According to PBEsol, trigonal ZnMgSSe [P3m1, trigonal] (biaxially strained by -1.2% in the (0001) plane) has an a-axis length of 3.954 angstrom, a lattice parameter c of 6.564 angstrom, a volumetric mass density of 3.750 g/cm³, a mean nearest-neighbor separation of 2.374 angstrom, a min. Se–1NN distance of 2.439 angstrom and a first-shell Se bond distance (max.) of 2.584 angstrom.
At the r2SCAN level, Zn2SSe [P3m1] (+3% uniaxial strain along [11-20]) shows an electron effective mass of 0.16 m_e.
According to PBEsol, orthorhombic lead hafnium tin oxide (Pb2HfSnO6) [Pmm2, orthorhombic] (+0.8% uniaxial strain parallel to [100]) has a first-shell Sn bond distance (max.) of 2.129 angstrom and a mean transverse strain ε_trans of -0.199 %.
According to MS2, orthorhombic scandium lead niobium oxide (ScPb2NbO6) [Amm2, orthorhombic] (biaxially strained by -1.5% in the (001) plane) has an average volume per atom of 13.7 A^3/atom.
At the PBE level, Lu2CrGa8 [P4/mmm] shows a largest on-site spin moment of 2.350 μ_B.
At the PBE level, Si2GeSn [P-4m2] (+1.5% biaxial strain in the (001) plane) shows an a-axis length of 4.187 angstrom, a lattice parameter c of 5.784 angstrom, a volumetric mass density of 4.053 g/cm³, a mean nearest-neighbor separation of 2.517 angstrom, a min. Si–1NN distance of 2.488 angstrom and a first-shell Si bond distance (max.) of 2.603 angstrom.
According to r2SCAN, cubic cobalt silicide (Co2Si) [Fm-3m, cubic] (AFM stacking of FM (110) layers) has a largest on-site spin moment of 0.000 μ_B.
According to PBE, CsCl-type AlRu (biaxially strained by +0.5% in the (111) plane) (remark: without LO-TO splitting) has an ω_max(Γ) of 314 cm^-1.
According to r²SCAN+rVV10, tetragonal hafnium molybdenum sulfide (HfMoS5) [I4mm, tetragonal] has an average DOS within approximately ±0.2 eV of the Fermi level of 0.500 states/eV per atom.
At the PBE level, orthorhombic ordered Ta0.375Nb0.625N [Imm2, orthorhombic] (+1.2% uniaxial strain parallel to [001]) shows a first-shell Nb bond distance (max.) of 2.247 angstrom and a mean transverse strain ε_trans of -0.288 %.
According to SevenNet-0+D3(BJ) (machine-learned potential), monoclinic magnesium cadmium tin oxide (Mg2CdSnO4) [Pm, monoclinic] has an average volume per atom of 12.7 A^3/atom.
According to LDA, CoCuSbP [P3m1] has an average volume per atom of 15.1 A^3/atom.
At the PET-OMAD-S (machine-learned potential) level, a sheet of Sb2SeTe2 shows a mean 2D Young's modulus of 43.41 N/m.
Experiment gives TiC (Fm-3m) a volume of 10.13 Å³/atom (diffraction). At the MACE-MPA-0 (machine-learned potential) level, hexagonal titanium carbide (TiC) [P63/mmc, hexagonal] shows an average volume per atom of 12.1 A^3/atom.
According to SevenNet-l3i5 (machine-learned potential), W3Mo [P2/m] has an average volume per atom of 16.1 A^3/atom.
According to PBEsol, a sheet of CoCrCl6 has a conduction band minimum below the vacuum level of 5.34 eV.
At the HSE06 level, orthorhombic ordered Ba0.5Sr0.5Al4 [Cmmm, orthorhombic] (uniaxial ε_[100] = +1.6%, ε⊥ = 0) shows a computed electronic band gap of 0.00 eV.
According to PBEsol, tetragonal IrMo2Al intermetallic [P4/mmm, tetragonal] has a Debye temperature (elastic) of 417.8 K.
Experiment gives unstrained SnO2 (P42/mnm) a band gap of 3.6 eV (bulk). At the r²SCAN0 level, SnO2 [P42/nmc] (on the lattice of ZrO2) shows a computed electronic band gap of 3.67 eV.
According to PBEsol, trigonal Pt2NiCu3 intermetallic [P-3m1, trigonal] (biaxially strained by +2% in the (0001) plane) has an average DOS within approximately ±0.2 eV of the Fermi level of 0.892 states/eV per atom, a spin polarisation in the vicinity of the Fermi level of -51.82 % and a largest on-site spin moment of 0.755 μ_B.
At the r²SCAN+rVV10 level, hexagonal BN [P-6m2, hexagonal] (biaxially strained by +1% in the (0001) plane) shows an E_strained − E_unstrained of 5.838 meV atom⁻¹ and a direction-averaged in-plane stress σip (positive for tension) of 10.88 GPa.
At the MACE-MPA-0 (machine-learned potential) level, tetragonal vanadium chromium oxide (V2CrO6) [I-42m, tetragonal] shows a lowest optical phonon frequency at Γ (imaginary shown as negative) of 69.87 cm^-1.
According to r2SCAN, trigonal ordered Cd0.75Hg0.25S [P3m1, trigonal] (+1% uniaxial strain parallel to [11-20]) has a hole effective mass (harmonic mean over directions) of 0.311 m_e, an E_strained − E_unstrained of 0.322 meV atom⁻¹ and a longitudinal stress in uniaxial tension (+) or compression (−) of 0.465 GPa.
According to PBEsol, Pd2Ag [Cmcm] (at 8 GPa) has an a-axis length of 3.913 angstrom, a lattice parameter c of 3.824 angstrom, a volumetric mass density of 12.20 g/cm³, a mean nearest-neighbor separation of 2.719 angstrom and an average distance from the Ag site to its 12 nearest neighbors of 2.742 angstrom.